Simulation summary

WC-type NbN, at 1.5 GPa by HSE -> calculated energy band gap 0.0 eV [measured: NbN (δ, cubic, Fm-3m) at ambient pressure: band gap = 0 eV (a metal, no gap)]
W2B (No. 140), at 9 GPa by r²SCAN -> mean atomic volume 12 Å3/atom [measured: W2B (I4/mcm) at ambient pressure: volume = 12.26 Å³/atom (diffraction)]
Cs6TeSO8F2 (F-43m), -1.5% biaxial strain in the (111) plane by HSE (remark: doubtful) -> directionally averaged hole effective mass (harmonic mean) 3.988 m_e
Pd6TaMg (No. 123) by OFR2 -> mean atomic volume 15 Å3/atom
CoZnKH6 (No. 149) by TASK -> conduction-band effective mass 1.23 m_e
Ta3Si (No. 82) by GGA-PBEsol -> bulk modulus K 220 GPa
Pb2Co4Y2La (No. 12) by r²SCAN -> mean atomic volume 21 Å3/atom
Ir2HgGa (Fm-3m) by vdW-DF-cx -> DOS near E_F (about ±0.2 eV) 0.344 states/eV per atom, average Fermi velocity 6.870 10⁵ m/s, G_Hill 37.85 GPa, E_Hill 107.4 GPa, elastic constant C11 263.8 GPa, elastic constant C12 200.2 GPa
Zn2BaSi2O7 (No. 63) by HSE -> onset of the high-absorption region (α ≥ 10/μm) 6.862 eV, reflectance at 589 nm 6.017 %, index of refraction at 589 nm 1.650, imaginary part of the refractive index at 589 nm 0.000, index of refraction at 193 nm 1.896, imaginary part of the refractive index at 193 nm 0.102
AtIBr2 (No. 36) by LDA -> mean atomic volume 37 Å3/atom
Pb2SeS (No. 123) by r²SCAN -> mean atomic volume 28 Å3/atom
MnNi3La2Ge4 (No. 115) by PBEsol+SOC -> net magnetic moment μ 0.3 Bohr magnetons per atom
LaH2I (No. 166) by vdW-DF2 (remark: without LO-TO splitting) -> top zone-centre optical mode 1013 1/cm
Nb5Si3 (No. 140), -3.6% (110) biaxial strain by HSE -> calculated energy band gap 0.0 eV [measured: unstrained Nb5Si3 (I4/mcm): band gap = 0 eV (metallic, no gap)]
MnYCsCl6 (No. 163) by GGA-PBEsol (remark: doubtful) -> directionally averaged hole effective mass (harmonic mean) 4.428 m_e
zinc-blende CdS (F-43m), +3% uniaxial strain along [110] by PBE0 -> calculated energy band gap 2.5 eV [measured: unstrained CdS (sphalerite, F-43m): band gap = 2.42 eV (298 K)]
Ga2Se3S2 (No. 8) by GGA-PBEsol (remark: doubtful) -> directionally averaged hole effective mass (harmonic mean) 0.735 m_e
NiMn6Fe2Sc3 (No. 166) by PET-OMat-S (machine-learned potential) -> elastic constant C44 59.32 GPa, ν_H 0.389
Ba4PBiSe (No. 107) by MACE-MPA-0 (machine-learned potential) -> enthalpy of formation -1.0 eV/atom
NiCo3Ru3 (No. 107), -4.5% equibiaxial strain in (001), other strain components zero by GGA-PBEsol -> DOS near E_F (about ±0.2 eV) 1.336 states/eV per atom, strain-induced change in total energy 103.3 meV atom⁻¹, mean biaxial stress (tension positive) -35.31 GPa
SnMo2S6 (No. 164) by r2SCAN+rVV10 -> ρ_calc 4.751 g/cm3, mean distance to the closest neighbouring atom 2.465 Å, length of lattice vector a 3.399 Å, c-axis lattice parameter 17.57 Å, mean distance d_avg of the 6 nearest atoms from the Mo site 2.446 Å
AlGaZr6 (No. 187) by MACE-MPA-0 (machine-learned potential) -> wavenumber of the lowest-lying optical phonon at the Brillouin zone centre (negative if imaginary) 66.74 1/cm
C4H4Cl2HgN2O (No. 14), at 1.5 GPa by rVV10 -> mean atomic volume 12 Å3/atom [measured: C4H4Cl2HgN2O (P21/c) at ambient pressure: volume = 13.60 Å³/atom (295 K, diffraction)]
Ir2RuNb (No. 123) by HSE -> calculated energy band gap 0.0 eV